{"compound": "FeTlCs2Cl6", "space_group": "Fm-3m", "method": "r2SCAN+rVV10", "formation energy per atom [eV atom⁻¹]": -1.71}
{"compound": "Al3Mo2ErSi", "space_group": "Fmm2", "method": "r2SCAN", "crystal density [g/cm^3]": 6.75, "N(E_F) [per eV per atom]": 0.396}
{"compound": "Ta3B", "space_group": "Cmcm", "method": "r2SCAN", "formation energy per atom [eV atom⁻¹]": -0.34}
{"compound": "Cs2NiO3", "space_group": "Cmme", "method": "r2SCAN+rVV10", "crystal density [g/cm^3]": 4.78, "cohesive energy (E_coh) [eV atom⁻¹]": 3.76}
{"compound": "Cd(OH)F·H2O", "space_group": "Cm", "method": "HSE06", "calculated smallest direct gap [eV]": 4.47}
{"compound": "half-Heusler IrHfSb", "method": "r2SCAN", "crystal density [g/cm^3]": 13.09, "cohesive energy (E_coh) [eV atom⁻¹]": 6.39}
{"compound": "VBa3N3", "space_group": "P63/m", "method": "r2SCAN", "formation energy per atom [eV atom⁻¹]": -1.02}
{"compound": "Ba(OH)2·H2O", "space_group": "Cm", "method": "r2SCAN+rVV10", "cell volume per atom [Å^3/atom]": 10.1}
{"compound": "InNi4Mn", "space_group": "P4/mmm", "method": "r2SCAN", "remark": "the magnetic order is undecided", "maximum magnetic moment on an individual atom [μB]": 3.62, "magnetic polarization J [T]": 0.13, "absolute value of the spin polarization at E_F [%]": 78, "E(lowest non-FM order) − E(FM) [meV per magnetic atom]": -29}
{"compound": "B20 OsSi", "system": "temperature: 300", "method": "r2SCAN+rVV10", "max. principal κ_L (300 K, BTE, r2SCAN) [W m⁻¹ K⁻¹]": 17.23, "minimum principal component of κ_ph(300 K) from the BTE at the r²SCAN level [W m⁻¹ K⁻¹]": 17.23, "ratio of maximum to minimum directional lattice thermal conductivity at 300 K from the Boltzmann transport equation with the r2SCAN functional": 1.00, "r2SCAN-BTE orientationally averaged lattice thermal conductivity at 300 K in the isotopically pure limit [W m⁻¹ K⁻¹]": 17.52, "r2SCAN BTE mode-averaged phonon linewidth normalized by frequency at 300 K [%]": 0.5, "Λ at κ_cum/κ_L = 0.5 (r2SCAN phonon BTE, 300 K) [nm]": 50.0}
{"compound": "TcMg2O4", "space_group": "Imm2", "method": "r2SCAN", "maximum magnetic moment on an individual atom [μB]": 1.37, "magnetic polarization J [T]": 0.00, "E(lowest non-FM order) − E(FM) [meV per magnetic atom]": -213}
{"compound": "PdHf2", "space_group": "I4/mmm", "method": "PBE", "cell volume per atom [Å^3/atom]": 19.6, "experimental value": "volume 19.48 Å³/atom (diffraction)"}
{"compound": "CuCsS", "space_group": "Cmcm", "method": "r2SCAN+rVV10", "formation energy per atom [eV atom⁻¹]": -0.85}
{"compound": "Ba3P14", "space_group": "P1", "method": "r2SCAN+rVV10", "crystal density [g/cm^3]": 3.10, "cohesive energy (E_coh) [eV atom⁻¹]": 3.85}
{"compound": "MgB2O4", "space_group": "C2", "method": "r2SCAN0", "cell volume per atom [Å^3/atom]": 7.7}
{"compound": "tetragonal CaRbF3", "method": "r2SCAN0", "net spin moment [μB per atom]": 0.00}
{"compound": "HfMgF6", "space_group": "P42/m", "method": "r2SCAN", "net spin moment [μB per atom]": 0.00}
{"compound": "Ni3TiSc2Si3", "space_group": "Amm2", "method": "PBE", "formation energy per atom [eV atom⁻¹]": -0.83}
{"compound": "Sc2O2Se", "space_group": "P-3m1", "method": "HSE06", "calculated band gap [eV]": 2.10}
{"compound": "CaNa2GeO4", "space_group": "I-42m", "method": "r2SCAN", "cell volume per atom [Å^3/atom]": 14.8}
{"compound": "Ir3Sc3Si4", "space_group": "Im-3m", "method": "PBE", "crystal density [g/cm^3]": 7.88, "energy relative to competing phases [meV atom⁻¹]": 443, "cohesive energy (E_coh) [eV atom⁻¹]": 5.86, "N(E_F) [per eV per atom]": 0.48}
{"compound": "ReCr2O6", "space_group": "P42/mnm", "method": "PBE", "cell volume per atom [Å^3/atom]": 10.3, "experimental value": "volume 10.22 Å³/atom (diffraction)"}
{"compound": "TlAsF6", "space_group": "R-3", "method": "r2SCAN", "cell volume per atom [Å^3/atom]": 15.2}
{"compound": "GdCsGeS4", "space_group": "P21", "method": "r2SCAN+rVV10", "cell volume per atom [Å^3/atom]": 27.4}
{"compound": "CdCs2Br4", "space_group": "Fd-3m", "method": "PBE", "cell volume per atom [Å^3/atom]": 47.0, "experimental value": "CdCs2Br4 (Pnma): volume 40.60 Å³/atom (diffraction)"}
{"compound": "Ag5F3", "space_group": "R32", "method": "HSE06", "formation energy per atom [eV atom⁻¹]": -0.77}
{"compound": "HfAl2Se4", "space_group": "P3m1", "method": "r2SCAN", "formation energy per atom [eV atom⁻¹]": -1.14}
{"compound": "SnCr3O6", "space_group": "R-3", "method": "r2SCAN+U", "net spin moment [μB per atom]": 0.00}
{"compound": "FeLiF4", "space_group": "I-4", "method": "r2SCAN+U", "cell volume per atom [Å^3/atom]": 24.2}
{"compound": "ThAcS3", "space_group": "Pnma", "method": "r2SCAN+rVV10", "formation energy per atom [eV atom⁻¹]": -2.41}
{"compound": "PtCo2Mg4O8", "space_group": "I4/mmm", "method": "r2SCAN+U", "formation energy per atom [eV atom⁻¹]": -2.12}
{"compound": "Y7Pt3", "space_group": "P63mc", "method": "PBE", "crystal density [g/cm^3]": 7.44, "energy relative to competing phases [meV atom⁻¹]": 18, "cohesive energy (E_coh) [eV atom⁻¹]": 5.42, "N(E_F) [per eV per atom]": 1.52}